Computed values

- TaO2 in I4_1/a, No. 88: DFT (PBEsol) V/N 11.6 Å^3/atom [experiment: volume = 11.31 Å³/atom (diffraction)]
- MgV2O4 in Cmcm: HSE06 hybrid DFT magnetic moment per atom 0.57 μ_B/atom
- Co2MnPd in P4/nmm, No. 129: PET-OMat-S (machine-learned potential) lowest zone-center optical phonon frequency (negative if imaginary) 88.10 cm-1
- V4CoNi3Si4 in Pmm2, No. 25, under 4 GPa: HISS computed Eg 0.00 eV